DFT results

crystal & space group & case & functional & remark & result & experiment \\
\hline
Ti3Sn & Cmcm & -1.5% biaxial strain in the (001) plane & PET-MAD-S 1.6 (machine-learned potential) & - & energy relative to the unstrained cell 5.631 meV/atom; mean in-plane stress, positive in tension -3.448 GPa & - \\
ordered LiTaSe$_{0.5}$S$_{1.5}$ & P3m1 & - & MACE-MPA-0 (machine-learned potential) & - & elastic constant C44 33.40 GPa; Poisson's ratio (Hill average) 0.234; longitudinal speed of sound in a polycrystal 4.258 km/s; transverse speed of sound in a polycrystal 2.511 km/s; elastic Debye temperature 325.3 K & - \\
TaPt$_{2}$S$_{3}$Se$_{3}$ & P3m1 & - & r²SCAN+D3(BJ) & - & volume 20.6 Å³ per atom & - \\
CoNi$_{7}$B$_{4}$ & Amm2 & - & SOGGA & - & density of states within about 0.4 eV of the Fermi level 0.714 states/eV per atom; spin polarisation near the Fermi level -7.54 %; largest spin moment on one atom 0.530 μB & - \\
C$_{10}$H$_{12}$Br$_{2}$CuN$_{4}$O$_{2}$ & P$\bar{1}$ & at a pressure of 2 GPa & PET-OMat-S+D3(BJ) (machine-learned potential) & without LO-TO splitting & highest zone-center phonon 3164 cm⁻¹ & - \\
Fe$_{5}$Sn & P$\bar{3}$m1 & ε$_{biax}$ = -3% in the (0001) plane & PBEsol+DMFT & - & largest lasting moment of a d shell in the paramagnet 2.183 μB; largest instantaneous moment of a d shell 2.515 μB & - \\
CaPS$_{3}$ & R$\bar{3}$ & - & GLLB-SC & - & hole mass (harmonic mean over directions) 1.696 m_e & - \\
BiNbO4 & P-1 & +1% biaxial strain in the (010) plane, other dimensions held & HSE & - & calculated band gap 3.92 eV & BiNbO4 (P-1): optical gap = 3.36 eV (at an unstated temperature, by diffuse reflectance, on a polycrystal) \\
BeTl$_{2}$GeTe$_{4}$ & Fmm2 & - & HSEsol & - & calculated smallest direct gap 0.586 eV & - \\
In$_{5}$BP$_{6}$ & C2/m & - & PET-OMAD-S (machine-learned potential) & - & volume 19.2 Å³ per atom & - \\
CsRhS$_{2}$ & R3m & - & HSEsol+SOC & - & calculated band gap 2.17 eV & - \\
sodium metathioantimonite (NaSbS$_{2}$) & C2/m & ε$_{biax}$ = +1.5% in the (001) plane & r²SCAN & doubtful & energy relative to the unstrained cell 2.763 meV/atom & - \\